DFT results

Crystal  Symmetry  System  Method  Remark  Result  observed
PdP4F12  I-43m, No. 217  (310) facet  r2SCAN+rVV10  -  specific surface energy 0.1 J/m2  -
caesium zirconate  Cmcm, No. 63  -  HSE06 hybrid DFT  -  total magnetic moment per atom 0.0 μ_B/atom  -
BaSr(O2)2  C2/m, No. 12  -  r2SCAN meta-GGA  -  average volume per atom 16 Å^3/atom  -
lead lanthanum telluride (PbLa5Te4)  I4/m, No. 87  -  r2SCAN+rVV10  93% if the elements aren't told apart  Wulff area fraction of the main facet family 59 %  -
hafnium titanium carbide (HfTi2C3)  Immm, No. 71  Rh at infinite dilution  r2SCAN meta-GGA  -  enthalpy of solution of Rh 1.75 eV; solution energy of Rh at the solubility limit 2.17 eV; V(cell with one Rh solute) − V(pristine cell) -5.4 Å³  -
Cd2Ge2SbAs3  C2, No. 5  -  derived from HSE06, and from the study of doping limits (r2SCAN+rVV10, against HSE06's band edges)  -  energy difference between the n-type and p-type doping limits 1.10 eV  -
LaZn11  I41/amd  (111) surface  r2SCAN meta-GGA  -  specific surface energy 1.3 J/m2  -
indium tellurate  P321, No. 150  -  r2SCAN meta-GGA  -  calculated density 6.76 g/cm³; energy above the lowest-energy combination of other phases -96 meV/atom; cohesive energy 4.26 eV/atom  -
Be15Ge16AsP32  P-4, No. 81  -  r2SCAN meta-GGA  -  calculated density 3.46 g/cm³; energy above the lowest-energy combination of other phases 44 meV/atom; cohesive energy 3.88 eV/atom; density of states at the Fermi energy 0.09 per eV per atom  -
Hf35Al14C21Br  R3, No. 146  spin polarisation off  r2SCAN meta-GGA  -  enthalpy of formation -0.8 eV/atom  -
Sn8Ge15RuO48  P1, No. 1  -  r2SCAN meta-GGA  -  calculated density 5.01 g/cm³; energy above the lowest-energy combination of other phases 111 meV/atom; cohesive energy 4.85 eV/atom  -
Zr-Cd-In compound Zr2CdIn3  Cmmm, No. 65  (131) facet  r2SCAN meta-GGA  -  non-dissociative NH3 adsorption energy with the r2SCAN functional -1.08 eV  -
Ba-Pt-Ga compound BaPt3Ga2  P6/mmm, No. 191  -  r2SCAN meta-GGA  -  calculated density 12.47 g/cm³; energy above the lowest-energy combination of other phases -37 meV/atom; cohesive energy 5.02 eV/atom; density of states at the Fermi energy 0.27 per eV per atom  -
Y3AlO6  Cmc21  -  an optimally tuned hybrid (PBE-based)  -  tuned percentage of short-range HF exchange 27.1 %; spread of the Wannier function used for tuning 1.24 Å²  -
copper indium telluride (CuIn5Te8)  C2, No. 5  -  r2SCAN meta-GGA  no self-trapped carrier was found  stabilisation energy of the self-trapped hole relative to the delocalised hole 0.00 eV  -
Sr-Cu-Zn compound SrCu2Zn9  I4_1/amd, No. 141  -  r2SCAN meta-GGA  -  shear modulus μ 51 GPa; Young's modulus E 128 GPa  -
BaSiP2  C2/c, No. 15  -  r2SCAN+rVV10  -  average volume per atom 25 Å^3/atom  -
indium tungsten oxide (InWO4)  P2/c, No. 13  -  r2SCAN meta-GGA  -  calculated density 7.36 g/cm³; energy above the lowest-energy combination of other phases 38 meV/atom; cohesive energy 5.67 eV/atom  -
barium manganese oxide (BaMn2O3)  Immm, No. 71  -  HSE06 hybrid DFT  -  maximum local magnetic moment 4.03 μ_B; saturation magnetisation μ_0M_s 0.00 T; ferromagnetic stabilization energy relative to the lowest competing magnetic order -91 meV per magnetic atom  ordered moment = 4.7 μB (for Mn, roughly, at 3 K, by neutron diffraction, on a powder)
LiCr(CO3)2  R-3, No. 148  -  r2SCANh  -  enthalpy of formation -1.9 eV/atom  -
orthorhombic antimony(III) selenide  Pnma, No. 62  -  r2SCAN+D4  -  bulk modulus B 24 GPa  bulk modulus = 32.7 GPa (powder, pressure-volume equation of state)
Co-Ir compound Co3Ir5  C2/c, No. 15  -  r2SCAN meta-GGA  -  bulk modulus B 293 GPa  -
ZnAlSbTe  R3m, No. 160  Mo_Al  the study of a defect in HSE06 (with r2SCAN+rVV10's lattice and size correction)  -  donor ionisation energy EC − ED calculated with HSE06 1.34 eV; HSE06 defect acceptor level above the VBM 1.71 eV; min(ET − EV, EC − ET) for the deepest defect level in HSE06 0.71 eV  -
C40 titanium disilicide  -  -  r2SCAN meta-GGA  -  total magnetic moment per atom 0.0 μ_B/atom  -